Q: What does rigid-ion Morse (force field) give for rock-salt ZnO in Fm-3m (-1.5% uniaxial strain along [001])?
A: The volume is 9.0 Å³ per atom.
Measurements on unstrained ZnO (P63mc) find a volume of 11.90 Å³/atom (293 K, diffraction).

Task: estimate the r2SCAN-L result for Nb4C5 in I4/m, #87 (remark: doubtful: it includes the strain energy of another functional's geometry).
Answer: energy of formation -0.18 eV per atom

Task: estimate the PBEsol result for Cd2SnO3 in P-3m1.
Answer: computed band gap 0.00 eV

Task: estimate the PBEsol result for WYN3 in P2_1/m, #11.
Answer: volume 15.4 Å³ per atom

Q: What does PBEsol+DMFT give for Co2PtFe2Mn in P4mm, #99?
A: The computed band gap is 0.00 eV.

Task: estimate the HSE06 result for Rh2Cd2RbKCl12 in C2, #5.
Answer: computed smallest direct gap 3.655 eV

Q: What does rev-vdW-DF2 give for Ta2WTe3S3 in Cm?
A: The volume is 22.6 Å³ per atom.

Task: estimate the PBEsol result for Cu2Pt3Rh2 in R3m, #160 (at p = 16 GPa).
Answer: volume 13.0 Å³ per atom

Q: What does r2SCAN give for D022 vanadium trialuminide in I4/mmm, #139 (under biaxial strain of +1% in the (110) plane)?
A: The lattice constant a is 3.756 Å, the lattice constant c is 8.318 Å, the density is 3.732 g/cm³, the mean distance to the nearest neighbour is 2.640 Å, the shortest distance from Al to its first shell of neighbours is 2.640 Å and the longest distance from Al to its first shell of neighbours is 2.802 Å.
In experiments on unstrained VAl3 (I4/mmm), a = 3.78, c = 8.321 Å (diffraction).

Task: estimate the r2SCAN+D4 result for C11H17NSe3 in P1, #1 (remark: doubtful: the cell isn't fully relaxed).
Answer: hole mass (harmonic mean over directions) 5.879 m_e

Task: estimate the MACE-MPA-0+D3(BJ) (machine-learned potential) result for Pd2ZrO6 in P-31m, #162.
Answer: bulk modulus 192 GPa

Q: What does SevenNet-l3i5+D3(BJ) (machine-learned potential) give for AlSc3Zn2O8 in R-3m, #166?
A: The shear modulus (Hill average) is 72.28 GPa, the Young's modulus (Hill average) is 188.2 GPa, the elastic constant C11 is 265.3 GPa, the elastic constant C12 is 117.4 GPa, the elastic constant C13 is 96.42 GPa and the elastic constant C33 is 272.8 GPa.

Q: What does SevenNet-0+D3(BJ) (machine-learned potential) give for Cs2K2ZrSe4 in C222?
A: The energy of formation is -1.18 eV per atom.

Q: What does TPSS give for Ni2PtPdHf4Si4 in Pm, #6?
A: The computed smallest direct gap is 0.656 eV.

Task: estimate the PBEsol result for Cs5AuO2Te in P4/mmm.
Answer: extinction coefficient at 193 nm 1.026

Task: estimate the r2SCAN+rVV10 result for gallium(III) nitride in P4_2/mnm, #136.
Answer: volume 11.9 Å³ per atom
When GaN (P63mc) is measured, the volume is 11.52 Å³/atom (diffraction).

Q: What does HSE06+BSE give for hydrogen chloride in Pnma, #62 (at p = 3 GPa)?
A: The binding energy of the lowest direct exciton is 1.350 eV and the refractive index at 589 nm with excitons is 1.847.

Q: What does PBEsol give for Al7N5P2 in R3m, #160?
A: The density of states within about 0.4 eV of the Fermi level is 0.123 states/eV per atom.

Task: estimate the r2SCAN result for NiO in I4/m.
Answer: volume 10.4 Å³ per atom
In the lab, NiO (Fm-3m) shows a volume of 9.11 Å³/atom (diffraction).

Task: estimate the r2SCAN result for Sn4PtPd2 in C2/m, #12.
Answer: density of states within about 0.2 eV of the Fermi level 0.362 states/eV per atom

Q: What does HSE06 give for PdCs2H6 in Fm-3m, #225 (lattice fixed to that of Rb2PdH6)?
A: The mean distance to the nearest neighbour is 1.943 Å and the mean distance from the Cs site to its 12 nearest neighbours is 3.079 Å.

Q: What does r2SCAN give for Ir6NbTa in P-6m2, #187?
A: The density of states within about 0.2 eV of the Fermi level is 0.323 states/eV per atom.

Task: estimate the r2SCAN result for Sn2TaPb3O9 in P-3m1, #164.
Answer: density 9.471 g/cm³, mean distance to the nearest neighbour 2.180 Å, lattice constant a 5.817 Å, lattice constant c 7.083 Å and mean distance from the Sn site to its 6 nearest neighbours 2.084 Å

Q: What does r2SCAN give for Ti5W4Al in P4/mmm?
A: The bulk modulus is 174 GPa.